DFT results

Calculations on KBaSb [P63/mmc] with vdW-DF-C09 yield a V/N of 37 Å³/atom.
Calculations on Pd3Se [Cmcm] with r2SCAN+SOC yield a V/N of 17 Å³/atom.
With HSE06, we obtain for MgCdZnHgSe4 [Pmm2] (1 + 1 superlattice) a V/N of 27 Å³/atom.
With r2SCAN, we obtain for vanadium disilicide [I4/mmm] a V/N of 13 Å³/atom. As measured, VSi2 (P6422) has a volume of 12.82 Å³/atom (diffraction).
With HSEsol, we obtain for CsRbMg2Sb2 [P4mm] a V/N of 34 Å³/atom.
Calculations on Zr2Ti2IrCu [P4/mmm] (1 + 1 superlattice) with PBEsol yield a V/N of 17 Å³/atom.
Calculations on CuMn [Pmmm] (superlattice with 1/1 periodicity) with PBEsol yield a V/N of 11 Å³/atom.
Calculations on cubic barium stannate [Pm-3m] with r2SCAN+rVV10 yield a V/N of 14 Å³/atom. When it is measured, the volume is 13.87 Å³/atom (diffraction).
With PBEsol, we obtain for GaPtTa6 [Pm-3] a V/N of 17 Å³/atom.
With MACE-MPA-0 (machine-learned potential), we obtain for Al2Np [P6/mmm] a V/N of 19 Å³/atom.
Calculations on Hf2Si4TiZr [Pm] with SevenNet-0 (machine-learned potential) yield a V/N of 17 Å³/atom.
With r2SCAN, we obtain for CuPdTe4 [P2/m] a V/N of 25 Å³/atom.
Calculations on GaMgPt [P6_3/mmc] with PBEsol yield a V/N of 16 Å³/atom.
With PBEsol, we obtain for Co2FeRuSc8 [P2_12_12] (superlattice with 2/2 periodicity) a V/N of 18 Å³/atom.
With r2SCAN, we obtain for AuSn [P6/mmm] (superlattice with 2/2 periodicity) a V/N of 23 Å³/atom. Experiment gives AuSn (P63/mmc) a volume of 22.35 Å³/atom (diffraction).
Calculations on AsBr2MoPW [P3m1] (superlattice with 1/1 periodicity) with rev-vdW-DF2 yield a V/N of 20 Å³/atom.